Computed values

InGaAlAs3 (space group P3m1) by SevenNet-0 (machine-learned potential) => shear modulus (Hill average) 22.05 GPa, Young's modulus (Hill average) 58.07 GPa, elastic constant C11 86.33 GPa, elastic constant C12 38.24 GPa, elastic constant C13 33.01 GPa, elastic constant C33 94.63 GPa
TiAs (space group Fm-3m) by PET-OMAD-S (machine-learned potential) => shear modulus (Hill average) 64.83 GPa, Young's modulus (Hill average) 165.0 GPa, elastic constant C11 281.6 GPa, elastic constant C12 40.74 GPa, elastic constant C44 41.70 GPa, Poisson's ratio (Hill average) 0.273
tetragonal zirconium dioxide by DFT-PBE => shear modulus (Hill average) 46.76 GPa, Young's modulus (Hill average) 128.4 GPa, elastic constant C11 338.6 GPa, elastic constant C12 211.4 GPa, elastic constant C13 53.16 GPa; vs experiment: Young's modulus = 210 GPa (tetragonal, ceramic, approximate value, Y2O3-stabilised); ZrO2 (monoclinic, P21/c): shear modulus = 96.3 GPa (polycrystal, 298 K)
cubic hafnia by DFT (LDA) => shear modulus (Hill average) 127.6 GPa, Young's modulus (Hill average) 333.8 GPa, elastic constant C11 624.4 GPa, elastic constant C44 78.25 GPa, Poisson's ratio (Hill average) 0.308; vs experiment: HfO2 (P21/c): shear modulus = 109.2 GPa (powder, sonic resonance at room temperature); HfO2 (phase not stated): Young's modulus = 220 GPa, Poisson's ratio = 0.25 (bulk value)